In4AlN5 (R3m) was studied in MACE-MPA-0 (machine-learned potential), where its elastic constant C44 equals 44.31 GPa. Within r2SCAN, Pt is found to have an elastic constant C44 of 60.45 GPa, a Poisson's ratio (Hill average) of 0.408, a longitudinal speed of sound in a polycrystal of 4.033 km/s, a transverse speed of sound in a polycrystal of 1.587 km/s and an elastic Debye temperature of 215.6 K. As measured, it has a C44 of 73.4 GPa (single crystal, 300 K, inelastic X-ray scattering), a Poisson's ratio of 0.39, a longitudinal speed of sound of 4080 m/s (fcc, 293 K), a transverse speed of sound of 1730 m/s, or 1.73 km/s (293 K) and a Debye temperature of 237 K (calorimetric). Within PET-OMat-S (machine-learned potential), S8SbTa (P422) is found to have an elastic constant C44 of 17.45 GPa. Within SevenNet-l3i5 (machine-learned potential), As2Ga3Sb (P3m1) is found to have an elastic constant C44 of 23.13 GPa, a Poisson's ratio (Hill average) of 0.291, a Vickers hardness (empirical estimate) of 3.848 GPa, a longitudinal speed of sound in a polycrystal of 4.077 km/s, a transverse speed of sound in a polycrystal of 2.215 km/s and an elastic Debye temperature of 249.6 K. Within PET-OMat-S (machine-learned potential), Ag3Cu3Ni2 (P-6m2) is found to have an elastic constant C44 of 20.45 GPa. CSiTaTi (R3m) was studied in SevenNet-0 (machine-learned potential), where its elastic constant C44 equals 83.47 GPa, its Poisson's ratio (Hill average) equals 0.330, its longitudinal speed of sound in a polycrystal equals 5.788 km/s, its transverse speed of sound in a polycrystal equals 2.916 km/s and its elastic Debye temperature equals 409.6 K. Pd2Pt3 (R-3m) was studied in MACE-MPA-0 (machine-learned potential), where its elastic constant C44 equals 44.96 GPa. SeSn2Te (P4/mmm) (under an applied pressure of 1.5 GPa) was studied in r2SCAN, where its elastic constant C44 equals 17.01 GPa, its Poisson's ratio (Hill average) equals 0.257, its longitudinal speed of sound in a polycrystal equals 3.885 km/s, its transverse speed of sound in a polycrystal equals 2.222 km/s and its elastic Debye temperature equals 239.1 K. Within SevenNet-l3i5 (machine-learned potential), HfCoB2 (I-4m2) (remark: doubtful: it relaxed to a cell whose proportions differ from the given one's by over 8%) is found to have an elastic constant C44 of 74.01 GPa. TaNb2WGe4 (R3m) was studied in PET-OMAD-S (machine-learned potential), where its elastic constant C44 equals 90.01 GPa. Within LDA, AsGa2P (P3m1) (in the unit cell of In2PAs) (remark: doubtful) is found to have an elastic constant C44 of 31.20 GPa, a Poisson's ratio (Hill average) of -0.006, a longitudinal speed of sound in a polycrystal of 4.176 km/s, a transverse speed of sound in a polycrystal of 2.962 km/s and an elastic Debye temperature of 321.7 K. SrBaO2 (R-3m) (at 4 GPa) was studied in rigid-ion Morse (force field), where its elastic constant C44 equals 63.36 GPa. SiTa (Fm-3m) was studied in r2SCAN, where its elastic constant C44 equals 43.11 GPa, its Poisson's ratio (Hill average) equals 0.296, its longitudinal speed of sound in a polycrystal equals 5.182 km/s, its transverse speed of sound in a polycrystal equals 2.789 km/s and its elastic Debye temperature equals 361.0 K. V3Nb2C5 (I4/mmm) was studied in PET-MAD-S 1.6 (machine-learned potential), where its elastic constant C44 equals 109.2 GPa, its Poisson's ratio (Hill average) equals 0.251, its longitudinal speed of sound in a polycrystal equals 8.268 km/s, its transverse speed of sound in a polycrystal equals 4.768 km/s and its elastic Debye temperature equals 730.1 K. Within MACE-MPA-0 (machine-learned potential), InN2Y (P3m1) is found to have an elastic constant C44 of 70.73 GPa, a Poisson's ratio (Hill average) of 0.265, a longitudinal speed of sound in a polycrystal of 6.111 km/s, a transverse speed of sound in a polycrystal of 3.453 km/s and an elastic Debye temperature of 474.7 K. B2MoV (I41md) was studied in MACE-MPA-0 (machine-learned potential), where its elastic constant C44 equals 192.3 GPa. Ge2SSe (R-3m) was studied in PET-OMAD-S (machine-learned potential), where its elastic constant C44 equals 58.95 GPa, its Poisson's ratio (Hill average) equals 0.274, its longitudinal speed of sound in a polycrystal equals 4.626 km/s, its transverse speed of sound in a polycrystal equals 2.582 km/s and its elastic Debye temperature equals 314.0 K. Within SevenNet-l3i5 (machine-learned potential), In3ScO6 (R3) is found to have an elastic constant C44 of 60.59 GPa, a Poisson's ratio (Hill average) of 0.326, a longitudinal speed of sound in a polycrystal of 6.171 km/s, a transverse speed of sound in a polycrystal of 3.133 km/s and an elastic Debye temperature of 445.3 K. Within PET-OMAD-S (machine-learned potential), WMoN2 (P-3m1) is found to have an elastic constant C44 of 297.2 GPa. MgSe3Te3Zn5 (P3m1) was studied in PET-OMat-S (machine-learned potential), where its elastic constant C44 equals 16.04 GPa, its Poisson's ratio (Hill average) equals 0.305, its longitudinal speed of sound in a polycrystal equals 3.818 km/s, its transverse speed of sound in a polycrystal equals 2.023 km/s and its elastic Debye temperature equals 223.8 K. Bi8Se9 (R-3m) was studied in GFN1-xTB (tight binding), where its elastic constant C44 equals 20.26 GPa and its Poisson's ratio (Hill average) equals 0.344. Within PET-OMat-S+D3(BJ) (machine-learned potential), Al4SSe2Te (P3m1) is found to have an elastic constant C44 of 8.23 GPa. Within PBE, PTa (I41md) is found to have an elastic constant C44 of 115.4 GPa, a Poisson's ratio (Hill average) of 0.257, a longitudinal speed of sound in a polycrystal of 5.734 km/s, a transverse speed of sound in a polycrystal of 3.278 km/s and an elastic Debye temperature of 431.4 K. Within MACE-MPA-0 (machine-learned potential), As4CdIn4Se (R3m) is found to have an elastic constant C44 of 16.12 GPa, a Poisson's ratio (Hill average) of 0.333, a longitudinal speed of sound in a polycrystal of 3.763 km/s, a transverse speed of sound in a polycrystal of 1.882 km/s and an elastic Debye temperature of 202.6 K. CsGeBrI2 (P4/mmm) (on the lattice of CsGeClI2) was studied in rev-vdW-DF2, where its elastic constant C44 equals 11.62 GPa, its Poisson's ratio (Hill average) equals 0.268, its longitudinal speed of sound in a polycrystal equals 3.113 km/s, its transverse speed of sound in a polycrystal equals 1.753 km/s and its elastic Debye temperature equals 171.8 K. Cd3Cu3TiV (P4mm) was studied in SevenNet-0 (machine-learned potential) (remark: doubtful: it relaxed to a cell whose proportions differ from the given one's by over 8%), where its elastic constant C44 equals 29.89 GPa, its Poisson's ratio (Hill average) equals 0.368, its longitudinal speed of sound in a polycrystal equals 3.978 km/s, its transverse speed of sound in a polycrystal equals 1.819 km/s and its elastic Debye temperature equals 241.4 K. Ce2S2Te (P-3m1) was studied in SevenNet-0 (machine-learned potential), where its elastic constant C44 equals 27.12 GPa, its Poisson's ratio (Hill average) equals 0.324, its longitudinal speed of sound in a polycrystal equals 3.723 km/s, its transverse speed of sound in a polycrystal equals 1.898 km/s and its elastic Debye temperature equals 206.3 K. Within PBEsol, MgSnTe2 (P4/mmm) is found to have an elastic constant C44 of 18.99 GPa, a Poisson's ratio (Hill average) of 0.255, a longitudinal speed of sound in a polycrystal of 3.976 km/s, a transverse speed of sound in a polycrystal of 2.280 km/s and an elastic Debye temperature of 245.2 K. CoAgAl2 (P4/mmm) was studied in MACE-MPA-0 (machine-learned potential), where its elastic constant C44 equals 62.71 GPa, its Poisson's ratio (Hill average) equals 0.334, its longitudinal speed of sound in a polycrystal equals 5.628 km/s, its transverse speed of sound in a polycrystal equals 2.811 km/s and its elastic Debye temperature equals 391.4 K. Within PET-MAD-S 1.6+D3(BJ) (machine-learned potential), BrCd2Cl3 (P3m1) is found to have an elastic constant C44 of 6.71 GPa. GePt3Si2Ti3 (P-6) was studied in SevenNet-0 (machine-learned potential), where its elastic constant C44 equals 24.86 GPa. RuRh4Al5 (P4/m) was studied in PET-OMat-S (machine-learned potential), where its elastic constant C44 equals 111.0 GPa, its Poisson's ratio (Hill average) equals 0.254, its longitudinal speed of sound in a polycrystal equals 6.568 km/s, its transverse speed of sound in a polycrystal equals 3.770 km/s and its elastic Debye temperature equals 524.0 K.